Simulation summary

PBEsol predicts that PrIr3B2 (P6/mmm) has a volume per atom of 13.6 A^3/atom. Experimentally, it has a volume of 13.60 Å³/atom (diffraction).
r2SCAN gives LiZnPS4 (I-4) a theoretical density of 2.72 g/cm3, a ΔE vs. competing phases of 20 meV per atom and a crystal binding energy relative to isolated atoms of 3.37 eV atom⁻¹.
r2SCAN predicts that TcCo2In8 (Cmmm) has a maximum local magnetic moment of 1.32 μB, a volume magnetization μ0M of 0.00 T, an absolute value of the spin polarization at EF of 0.00 % and a magnetic energy difference ΔE = E_other − EFM (lowest-energy other order) of -12 meV per magnetic atom.
r²SCAN+rVV10 gives a (100) slab of Al4SnO7 (Pmn2_1) (remark: edges about 0.7 eV deeper on a face of like energy) an EA (semi-local DFT) of 2.48 eV and an ionisation potential from a semi-local functional of 6.40 eV.
the study of adsorption in HSE06+D4 (starting from r²SCAN's structures) gives a (001) slab of Mo5As4 (I4/m) an adsorption energy of hydrogen from HSE06 with the D4 dispersion correction of -1.00 eV.
r²SCAN+rVV10 predicts that neodymium antimonide (Fm-3m) has a volume per atom of 32.3 A^3/atom. Measurements on it find a volume of 31.54 Å³/atom (diffraction).
r²SCAN+rVV10 predicts that KPrTe2 (R-3m) has a volume per atom of 37.4 A^3/atom. Measurements on KPrTe2 (R-3m) find a volume of 37.21 Å³/atom (diffraction).
HSE06 gives erbium oxyselenide (P-3m1) (remark: 4f levels left out) a computed band-gap energy of 3.13 eV.
r2SCAN gives Ti2Rh (I4/mmm) a volume per atom of 15.2 A^3/atom.
r²SCAN+rVV10 predicts that the (1-11) surface of Cs8Cu16PdV7Se32 (P1) has a surface energy σ of 0.23 J/m².
r²SCAN+rVV10 predicts that Ag2CdSiTe3S (Cm) has an acceptor Bohr radius of 5.4 angstrom, a shallow-donor binding energy in the hydrogenic effective-mass approximation of 15.0 meV, an aB* of a hydrogen-like donor of 42.9 angstrom and an effective static dielectric constant seen by a point charge of 11.2.
the study of adsorption in HSE06+D4 (starting from r²SCAN's structures) predicts that a (01-15) slab of Ba3Sb2O8 (R-3m) has an adsorption energy of hydrogen from HSE06 with the D4 dispersion correction of -0.23 eV.
DD-r²SCANH with spin-orbit coupling gives SrO3 (Aea2) a computed band-gap energy of 6.66 eV.
r²SCAN+rVV10 predicts that a neutral missing Zn atom in ZnAl4As4Se (R3m) has a change in net magnetic moment per vacancy of 0.86 μB.
r2SCAN predicts that MgAg12Zn6 (R-3) has a volume per atom of 16.3 A^3/atom.
r²SCAN+rVV10 gives the (041) surface of Ca5Al2Sb6 (Pbam) an electron work function of 4.24 eV.
the study of adsorption in HSE06+D4 (starting from r²SCAN+rVV10's structures) predicts that a (100) slab of barium squarate (I4/mcm) has a HSE06-D4 adsorption energy of CO of -0.96 eV.
r²SCAN (on a learned potential's structures, which DFT didn't relax again where its forces were small, with any size correction from that potential's own relaxations) predicts that germanium monoxide (P2_12_12_1) has an interstitial Cu migration barrier along the lowest-energy path of 0.547 eV.
r2SCAN predicts that Fe3Sn4 (C2/m) has a magnetization M of 0.00 μB per atom.
r2SCAN predicts that HfMoAl (Imma) has a magnetization M of 0.00 μB per atom.
r2SCAN gives a (100) slab of Ba6ZrO8 (Fm-3m) a surface energy σ of 0.46 J/m².
r²SCAN+U, scaled to measurement gives Cd4BeS5 (I-4) a r²SCAN+U emission energy Eem of Mn²⁺ of 2.19 eV.
r²SCAN+rVV10 gives tin(II) bromide iodide (Pnma) a bulk modulus B of 15 GPa.
r²SCAN+U gives Ca7Ni12WO32 (P1) (remark: the magnetic order is undecided) a maximum local magnetic moment of 0.97 μB, a volume magnetization μ0M of 0.08 T and a magnetic energy difference ΔE = E_other − EFM (lowest-energy other order) of 0.0 meV per magnetic atom.
r2SCAN predicts that Sb2AsSe2 (C2/m) has a r2SCAN-calculated ε_inf of 18.49.
r²SCAN+rVV10 gives Rb2Pb2Te3 (C2/c) an elongation of the equilibrium crystal shape of 1.04, a Wulff shape flatness of 1.039, a largest {hkl} Wulff area fraction of 20 %, a ⟨γ⟩_Wulff of 0.28 J/m², a formation energy ΔEf for a 5 nm crystallite of -0.714 eV atom⁻¹ and a sphericity (Wulff construction) of 0.95.
band alignment in G0W0 (on r²SCAN's bands) predicts that a (100) slab of alpha-niobium dioxide (I4_1/a) has an ionization energy (G0W0) of 5.02 eV and an EA (G0W0, most stable surface) of 3.75 eV.
r2SCAN gives a (041) slab of Li4PdSn (Cmcm) (remark: perhaps lowered by a distortion) a surface energy σ of 0.73 J/m².
r2SCAN gives the (011) surface of Ti3RhN (Cmcm) a surface energy σ of 2.16 J/m².
r2SCAN predicts that the (11-1) surface of K2SnSe3 (P21/c) has a surface energy σ of 0.25 J/m².
r2SCAN predicts that Ba8Nb7VO28 (Cm) has a theoretical density of 4.21 g/cm3, a ΔE vs. competing phases of 106 meV per atom and a crystal binding energy relative to isolated atoms of 6.37 eV atom⁻¹.
r2SCAN predicts that Sc4AgCd3 (P4/mmm) has a computed band-gap energy of 0.00 eV.